Simulation summary

| compound | symmetry | case | experiment | theory | remark | result |
|---|---|---|---|---|---|---|
| rutile molybdenum dioxide (100) | - | t_film = 11.7 Å | - | PBE | - | surface energy σ 1.17 J/m² |
| FeNiB2 | - | (010) film, about 7 Å thick (on the ordered crystal's own axes) | - | r²SCAN | - | total magnetic moment per atom 0.43 μ_B/atom |
| CuPt-ordered AlGaAs2 | R3m | (11-20) surface, 12.2 Å film | - | revPBE+D3(BJ) | - | ionization potential (IP) 5.05 eV |
| Mg3Sc | Pm-3m | (111) surface, 10.3 Å film | - | r²SCAN | - | density of states within about 0.2 eV of the Fermi energy 0.880 states/eV per atom |
| Ge2SSe | - | neutral Se vacancy in a sheet, 32-atom cell, from the pure elements | - | r²SCAN | doubtful: it includes the strain energy of another functional's geometry | defect formation energy 1.94 eV |
| ScInAl2N4 | Imma | - | - | PBEsol | - | average volume per atom 10.1 Å3/atom |
| α-silicon nitride | P31c, #159 | point defect C_N (site 4 of 4), 1 out of 16 | undoped Si3N4 (P31c): optical gap = 5.6 eV (powder, diffuse reflectance edge) | HSE06@PBE | - | calculated widest gap in the density of states around EF 3.122 eV; calculated E_LUMO − E_HOMO 2.567 eV; total magnetization of the cell 1 Bohr magnetons; largest on-site spin moment 0.231 Bohr magnetons |
| Al4As3P | P-43m | - | - | PBE0 | - | calculated band gap Eg 2.75 eV |
| scandium indium nitride ScIn2N3 | Cmc2_1, #36 | (100) surface plane, t_film = 10.7 Å | - | PBE | - | electron affinity 4.26 eV |
| Nb-Mo-Co compound Nb3MoCo2 | Fmm2, #42 | - | - | PBEsol | - | formation energy from the elements -0.16 eV/atom |
| MgSiN2 | R-3m | (11-20) surface, 8.5 Å film | - | r²SCAN+rVV10 | - | ionization potential (IP) 4.86 eV |
| In3GaSe3S | P3m1, #156 | point defect As_S, (0001) biaxial strain ε∥ = -3% (ordered-cell indexing), 1 of 4 sublattice sites | - | PBE+D3(BJ) | doubtful: the moment doesn't fit the electron count, so bands are partly filled on this k-mesh | total magnetization of the cell 0.555 Bohr magnetons; largest on-site spin moment 0.058 Bohr magnetons |
| hafnium tin sulfide HfSnS4 | I-4, #82 | point defect Ga_Sn, 1 out of 5 | - | PBE | - | total magnetization of the cell 1 Bohr magnetons; largest on-site spin moment 0.079 Bohr magnetons |
| Ba4Se3S | Pm-3m | - | - | PBEsol+D3 | - | mh* (harmonic average over directions) 0.436 mₑ; VRH shear modulus G 23.79 GPa; modulus of elasticity (Hill average) 60.15 GPa; ΔE_mix vs. Fm-3m BaS and Fm-3m BaSe 8.964 meV/atom; Voigt-Reuss-Hill Poisson ratio ν_VRH 0.264; polycrystalline P-wave velocity 3.846 km/s |
| W4Te3SSe4 | Pm, #6 | - | - | r²SCAN+rVV10 | - | crystallographic density Dx 9.046 g/cm3; average distance from each atom to its closest neighbor 2.549 angstrom; unit cell dimension a 5.816 angstrom; lattice parameter b 3.375 angstrom; lattice constant c 13.72 angstrom; lattice parameter β (conventional cell) 91.53 deg |
| Ag2GeO3 (silver metagermanate) | Pmmn, #59 | (100) surface plane, t_film = 7.6 Å | bulk Ag2GeO3 (phase not stated): band gap = 1.8 eV | PBEsol | - | calculated band gap Eg 0.00 eV |
| ordered TiGe0.5Si1.5 | C2, #5 | - | - | PBEsol | - | minimum interatomic distance 2.536 angstrom |
| TiSi | Fm-3m | (110) surface, 7.2 Å film | - | PBEsol | - | density of states within about 0.2 eV of the Fermi energy 0.950 states/eV per atom |
| MnP-type IrSi | Pnma | (001) surface, 9.4 Å film | - | SevenNet-l3i5 (machine-learned potential) | - | surface energy σ 1.45 J/m² |
| zinc indium sulfide Zn7InS8 | P3m1, #156 | dopants far apart | - | PBEsol | - | unit cell dimension a 7.667 angstrom; lattice constant c 12.67 angstrom; minimum distance between the two indium atoms 5.572 angstrom |
| GeBiSbTe4 | R3m, #160 | two-dimensional crystal, 1 monolayer | - | rev-vdW-DF2 | - | electron affinity 4.32 eV |
| perovskite magnesium metagermanate (001) | Pnma, #62 | t_film = 9.9 Å | bulk MgGeO3 (Pbca): optical gap = 5.68 eV (polycrystal, 295 K, diffuse reflectance) | HSE06@PBE | - | calculated direct band gap 3.602 eV |
| Cr2CO (11-20) | P-6m2, #187 | t_film = 5.4 Å | - | AM05 | doubtful: it includes the strain energy of another functional's geometry | surface energy σ 2.20 J/m² |
| InBi | P4/nmm | - | - | PBE | doubtful | density of states within about 0.2 eV of the Fermi energy 0.270 states/eV per atom |
| CdCl2 (cadmium(II) chloride) | - | point defect Sb_Cd in a sheet, doped with 8.33% antimony | - | r²SCAN | - | out-of-plane distance between the outermost atoms 2.881 angstrom; average of the 6 shortest interatomic distances from the doping site 2.842 angstrom; change in the in-plane area per atom 3.081 % |
| W (tungsten) | - | (110) slab, ~11 Å thick, outermost W replaced by Nb | - | PBEsol | - | vacuum work function 4.74 eV |
| ordered WS1.75Te0.25 | P3m1, #156 | neutral point defect Vac_S (site 7 of 7), 36-atom host supercell | - | PBE+D3(BJ) | - | calculated widest gap in the density of states around EF 0.451 eV; calculated E_LUMO − E_HOMO 0.451 eV |
| InGaO3 | R-3 | - | InGaO3 (β-Ga2O3 type, C2/m): band gap = 3.3 eV (approximate) | HSE06@PBE | - | calculated band gap Eg 3.54 eV |
| yttrium scandium aluminum nitride YScAlN3 | P3m1, #156 | (11-20) surface plane, t_film = 6.4 Å | - | PBE | - | surface energy σ 1.75 J/m² |
| rutile germania (110) | P4_2/mnm, #136 | t_film = 15.7 Å | - | PBEsol | - | average distance from each atom to its closest neighbor 1.860 angstrom; slab thickness between the outermost nuclei 15.06 angstrom; minimum interatomic distance 1.802 angstrom |
| H3AlS3 | P212121 | neutral S vacancy (site 1 of 3), 28-atom cell, from the pure elements | - | rSCAN | doubtful: it includes the strain energy of another functional's geometry | defect formation energy 1.65 eV |
| NbW2GeSi5 | Cm, #8 | neutral point defect Vac_Si (site 5 of 5), 27-atom host supercell | - | PBEsol | - | density of states within about 0.4 eV of the Fermi energy 0.357 states/eV per atom |